{"compound": "NbSSe", "space_group": "P3m1", "method": "GFN1-xTB (tight binding)", "V/N [A^3/atom]": 16.8}
{"compound": "ordered In0.5Ga0.25Al0.25P", "space_group": "Cm", "system": "-1% biaxial strain in the (001) plane", "method": "r2SCAN", "lattice constant a [Å]": 13.17, "cell length b [Å]": 3.969, "unit-cell parameter c [Å]": 7.022, "ρ_calc [g/cm^3]": 4.128, "mean NN distance [Å]": 2.403, "minimum distance from Ga to its nearest neighbors [Å]": 2.363}
{"compound": "ordered RbSr0.5Ca0.5Br3", "space_group": "P21/c", "method": "SevenNet-0 (machine-learned potential)", "minimum optical phonon frequency ω_min at the Γ point (imaginary modes negative) [cm-1]": 18.40}
{"compound": "Mg2CrMn2O8", "space_group": "Pmn21", "method": "PBE+U", "V/N [A^3/atom]": 10.6}
{"compound": "magnesium lead oxide MgPbO2", "system": "isolated sheet, -1.5% biaxial strain in its plane", "method": "PBE0@PBE", "calculated band gap E_g [eV]": 4.59}
{"compound": "Ge2Y2Te5", "space_group": "P-3m1", "system": "+1.5% biaxial strain in the (0001) plane, other dimensions held", "method": "LDA", "strain energy E_s [meV atom⁻¹]": 4.151, "direction-averaged in-plane stress σ_ip (positive for tension) [GPa]": 1.446}
{"compound": "TiMg2SiO6", "space_group": "R3", "system": "-3% uniaxial strain along [1-100]", "method": "RPBE", "CBM effective mass [m_0]": 2.15}
{"compound": "MoO2", "system": "sheet, +1% biaxial strain in its plane", "method": "PBEsol", "mean NN distance [Å]": 2.030, "height difference Δz between the highest and lowest atoms [Å]": 2.420, "minimum distance from O to its nearest neighbors [Å]": 2.030, "d_max from O to its first coordination shell [Å]": 2.030}
{"compound": "magnesium cobalt germanide MgCo4Ge6", "space_group": "I-42m", "method": "PBE", "highest spin moment of any atom [μ_B]": 0.000}
{"compound": "wurtzite AlSb", "space_group": "P63mc", "system": "+1.6% biaxial strain in the (0001) plane", "method": "PBEsol", "calculated E_g^dir [eV]": 0.706, "experiment": "unstrained AlSb (F-43m): smallest direct gap = 2.2 eV (Gamma-point gap)"}
{"compound": "ordered W0.5Mo0.5S2", "space_group": "P-6m2", "method": "LDA", "calculated band gap E_g [eV]": 0.74, "experiment": "W0.5Mo0.5S2 (alloy, P63/mmc): band gap = 1.4 eV (photoluminescence at ambient conditions)"}
{"compound": "InTi2C MAX phase", "method": "WC", "N(E) within ~0.2 eV of E_F [states/eV per atom]": 0.305}
{"compound": "Fe2Cu2InAl", "space_group": "P-6m2", "system": "at 2.5 GPa", "method": "PBE", "relative change in volume ΔV/V_0 [%]": -2.086}
{"compound": "Ti-V-Nb-Co compound TiVNbCo9", "space_group": "P4mm", "method": "MACE-MPA-0 (machine-learned potential)", "incompressibility [GPa]": 209}
{"compound": "indium aluminum phosphide In2AlP3", "space_group": "P3m1", "system": "+1.6% uniaxial strain along [0001]", "method": "PBE", "CBM effective mass [m_0]": 0.09}
{"compound": "yttrium palladium indium germanide Y2PdInGe4", "space_group": "P4/mmm", "method": "PET-OMAD-S (machine-learned potential)", "E_form [eV atom⁻¹]": -0.57}
{"compound": "rhombohedral GeSe", "space_group": "R3m", "method": "RPBE", "remark": "doubtful: it relaxed to a cell whose proportions differ from the given one's by over 8%", "polycrystalline shear modulus in the Voigt-Reuss-Hill approximation [GPa]": 17.07, "Young's modulus E in the Hill approximation [GPa]": 41.47, "C11 [GPa]": 80.16, "C12 [GPa]": 22.40, "C13 [GPa]": 15.52}
{"compound": "Lu2Sc6CN", "space_group": "Fm-3m", "method": "PBE", "remark": "without LO-TO splitting", "ω_max(Γ) [cm-1]": 321}
{"compound": "palladium manganese antimonide PdMnSb", "space_group": "F-43m", "system": "on the lattice of NiMnSb", "method": "WC", "net magnetization [μ_B/atom]": 1.33, "experiment": "unstrained PdMnSb (C1b, F-43m): saturation moment per atom = 1.32 μB"}
{"compound": "TiSn3S8", "space_group": "R-3m", "system": "+3% uniaxial strain along [11-20]", "method": "LDA", "strain energy E_s [meV atom⁻¹]": 3.706, "stress along the uniaxial loading direction (positive for tension) [GPa]": 1.778}
{"compound": "InGaO3", "space_group": "Cm", "system": "+2% uniaxial strain along [001]", "method": "PBEsol", "lattice constant a [Å]": 12.02, "cell length b [Å]": 3.170, "unit-cell parameter c [Å]": 6.536, "ρ_calc [g/cm^3]": 6.466, "mean NN distance [Å]": 1.958, "minimum distance from Ga to its nearest neighbors [Å]": 1.869}
{"compound": "Sr-Bi compound Sr3Bi4", "space_group": "Fdd2", "method": "SevenNet-0 (machine-learned potential)", "V/N [A^3/atom]": 37.0}
{"compound": "ordered MoSe0.5Te1.5", "space_group": "P3m1", "method": "PBE+D3(BJ)", "lattice constant a [Å]": 3.440, "unit-cell parameter c [Å]": 13.44, "ρ_calc [g/cm^3]": 7.880, "mean NN distance [Å]": 2.657, "minimum distance from Te to its nearest neighbors [Å]": 2.706, "d_max from Te to its first coordination shell [Å]": 2.718}
{"compound": "NbRuC", "space_group": "P-62m", "method": "PET-MAD-S 1.6 (machine-learned potential)", "V/N [A^3/atom]": 11.8}
{"compound": "Ba2Ag2PBi", "space_group": "P-6m2", "system": "-0.75% biaxial strain in the (11-20) plane", "method": "PBE", "calculated band gap E_g [eV]": 0.00}
{"compound": "Ag-In compound AgIn2", "space_group": "I4/mmm", "system": "at 2 GPa", "method": "LDA", "calculated band gap E_g [eV]": 0.00, "experiment": "AgIn2 (C16, I4/mcm) at ambient pressure: band gap = 0 eV (a metal, no gap)"}
{"compound": "Ge2PtS3Se3", "system": "sheet", "method": "HSE06@PBE", "calculated band gap E_g [eV]": 1.14}
{"compound": "La2GeBr2", "space_group": "R-3m", "method": "LDA", "polycrystalline shear modulus in the Voigt-Reuss-Hill approximation [GPa]": 15.92, "Young's modulus E in the Hill approximation [GPa]": 40.45, "C11 [GPa]": 74.25, "C12 [GPa]": 21.84, "C13 [GPa]": 15.65}
{"compound": "ordered Ga0.5Al0.5P", "space_group": "P3m1", "system": "at 2 GPa", "method": "MS2", "hole effective mass (harmonic mean over directions) [m_0]": 0.351}
{"compound": "titanium tantalum niobium carbide TiTa3NbC5", "space_group": "R3m", "system": "+0.75% biaxial strain in the (10-10) plane", "method": "PBE", "unit-cell parameter c [Å]": 38.79, "ρ_calc [g/cm^3]": 11.07, "mean NN distance [Å]": 2.221, "minimum distance from C to its nearest neighbors [Å]": 2.194, "d_max from C to its first coordination shell [Å]": 2.259, "out-of-plane strain normal to (10-10) [%]": -0.456}
{"compound": "ZnSnN2", "space_group": "P-6m2", "method": "PBE+D3(BJ)", "N(E) within ~0.2 eV of E_F [states/eV per atom]": 0.262, "average band velocity magnitude at E_F [10⁵ m/s]": 2.862}
{"compound": "ordered W0.5Mo0.5", "space_group": "Cmmm", "system": "-3% biaxial strain in the (001) plane", "method": "EAM (force field)", "minimum optical phonon frequency ω_min at the Γ point (imaginary modes negative) [cm-1]": 139.6}